Computed values

monoclinic PbHfO₃ (space group P2₁/m); optB88-vdW; calculated widest gap near the Fermi level: 2.453 eV; calculated gap between filled and empty levels: 2.453 eV [expt.: PbHfO3 (perovskite, Pbam): band gap 3.4 eV (optical measurement)]
rhombohedral Cd₃InAlO₆ (space group R3m), neutral cadmium vacancy (V_Cd) (site 3 of 3), supercell size: 33 atoms; TASK; calculated widest gap near the Fermi level: 1.300 eV; calculated gap between filled and empty levels: 0.000 eV
orthorhombic Cu₂ZnSiSe₄, iron at the copper position (Fe_Cu), 1 of 8 replaced; GW (G₀W₀@r²SCAN); calculated widest gap near the Fermi level: 0.897 eV; calculated gap between filled and empty levels: 0.000 eV [expt.: undoped Cu2ZnSiSe4 (wurtz-stannite, Pmn21): band gap 2.15 eV (indirect, E perpendicular to c, extrapolated to 0 K)]
orthorhombic ordered Mg₀.₇₅Cd₀.₂₅O (space group Cmmm), sulfur at the oxygen position (S_O) (next to 1 Cd and 5 Mg), 1 of 16 replaced; HISS; calculated widest gap near the Fermi level: 4.625 eV; calculated gap between filled and empty levels: 4.625 eV
monoclinic MgZn₅S₃Se₃ (space group Cm); HSE06 hybrid DFT; calculated widest gap near the Fermi level: 2.847 eV; calculated gap between filled and empty levels: 2.847 eV
RbHgGaF6 (space group P312), neutral F interstitial, 27-atom cell; r²SCAN+D3(BJ); calculated widest gap near the Fermi level: 3.818 eV; calculated gap between filled and empty levels: 0.000 eV
RbCuC2 (space group P42/mmc), K substituting for Rb, 1 in 8; N12-SX; calculated widest gap near the Fermi level: 3.018 eV; calculated gap between filled and empty levels: 3.018 eV
cubic MgO₂, cadmium at the magnesium position (Cd_Mg), 1 of 16 replaced; HSE06 hybrid DFT; calculated widest gap near the Fermi level: 5.866 eV; calculated gap between filled and empty levels: 5.866 eV [expt.: MgO2 (Pa-3): optical gap 4.41 eV (nanostructure, UV-Vis absorption)]
tetragonal perovskite SrHfO₃; HSE06 hybrid DFT; calculated widest gap near the Fermi level: 5.722 eV; calculated gap between filled and empty levels: 5.722 eV [expt.: SrHfO3 (cubic perovskite, Pm-3m): band gap 6.1 eV]
tetragonal ordered Ga₀.₂₅Al₀.₇₅N (space group P4̄m2), cadmium at the aluminum position (Cd_Al) (site 2 of 2), 1 of 24 replaced; HSE06 hybrid DFT; calculated widest gap near the Fermi level: 3.665 eV; calculated gap between filled and empty levels: 0.225 eV; net spin moment of the cell: 1 μB; largest spin moment on one atom: 0.175 μB [expt.: Ga0.25Al0.75N (alloy, wurtzite, P63mc): band gap 5.25 eV (film, 300 K, deep-UV photoluminescence)]
TiSnS2Se2 (space group P3m1), P substituting for Se (site 3 of 4), 1 in 16; HSE06+D3(BJ); calculated widest gap near the Fermi level: 0.294 eV; calculated gap between filled and empty levels: 0.000 eV
monoclinic MgFe₂O₄ (space group P2/m); r²SCANh; calculated widest gap near the Fermi level: 3.596 eV; calculated gap between filled and empty levels: 3.596 eV; largest spin moment on one atom: 3.744 μB [expt.: MgFe2O4 (spinel, Fd-3m): ordered moment 3.89 μB (for Fe, Fe3+ on tetrahedral A site, 14 mol% Mg on A sites, neutron diffraction)]